Calculations on Y2Zr2O7 (Fd-3m) (+2.4% uniaxial strain along [001]) with HSE06 yield an average volume per atom of 13.2 Å³/atom. With PBEsol, we obtain for TiSiSe (P4/nmm) an average volume per atom of 15.8 Å³/atom. Calculations on CaSnZn2O4 (P2/m) with r2SCAN yield an average volume per atom of 12.3 Å³/atom. With rVV10, we obtain for BiPTe3 (R3m) an average volume per atom of 31.3 Å³/atom. Calculations on LaLuCu2O6 (R32) (at 8 GPa) with r2SCAN-L yield an average volume per atom of 10.7 Å³/atom. With PBEsol, we obtain for MgCd3Ga5 (Fmm2) an average volume per atom of 19.1 Å³/atom. With PBEsol, we obtain for Ru3RhPt2 (P3m1) an average volume per atom of 14.0 Å³/atom. Calculations on Mo2C (Pbcn) (+1.5% biaxial strain in the (100) plane) with HISS yield an average volume per atom of 12.2 Å³/atom. With r2SCAN, we obtain for Pb2CGe (R3m) (+0.75% uniaxial strain along [0001]) an average volume per atom of 25.3 Å³/atom. Calculations on C22H12S2 (P21) (at 2 GPa) with rVV10 yield an average volume per atom of 9.3 Å³/atom. In the lab, C22H12S2 (P21) at ambient pressure shows a volume of 10.66 Å³/atom (293 K, diffraction). Calculations on Al (R-3m) with PBEsol yield an average volume per atom of 23.3 Å³/atom. When Al (Fm-3m) is measured, the volume is 16.60 Å³/atom (diffraction). Calculations on Ba2Mg4InSn3 (P-4m2) with PBEsol yield an average volume per atom of 28.3 Å³/atom. Calculations on MgCuAgI4 (C2) with PET-OMat-S (machine-learned potential) yield an average volume per atom of 36.4 Å³/atom. With PET-OMat-S (machine-learned potential), we obtain for ZrVCu2Ga4 (P4mm) (+1.5% uniaxial strain along [100]) an average volume per atom of 15.7 Å³/atom. With LDA, we obtain for Cd3Zn2Se5 (I-4m2) an average volume per atom of 24.7 Å³/atom. Calculations on LiZrIrSn (F-43m) with PBEsol yield an average volume per atom of 16.5 Å³/atom. With PBEsol, we obtain for ScHfNO2 (I212121) an average volume per atom of 12.0 Å³/atom. With MACE-MPA-0 (machine-learned potential), we obtain for MgHg2S3 (Cc) (-2.4% uniaxial strain along [010]) an average volume per atom of 25.5 Å³/atom. With r2SCAN+D3(BJ), we obtain for Bi8Te3 (R-3m) (-1% uniaxial strain along [0001]) an average volume per atom of 34.9 Å³/atom. Calculations on La2Zn5In3 (P-4m2) with LDA yield an average volume per atom of 20.9 Å³/atom. Calculations on Ti6CSe2 (C2/m) (-2.4% biaxial strain in the (001) plane) with r2SCAN yield an average volume per atom of 14.5 Å³/atom. With HSE06, we obtain for Ti2Mo8AlNi (P-1) (at 6 GPa) an average volume per atom of 14.7 Å³/atom. Calculations on Mo3CAs (Cmcm) with r2SCAN yield an average volume per atom of 13.6 Å³/atom. Calculations on YGe2 (I41/amd) (+2% biaxial strain in the (001) plane) with PET-OMat-S (machine-learned potential) yield an average volume per atom of 22.5 Å³/atom.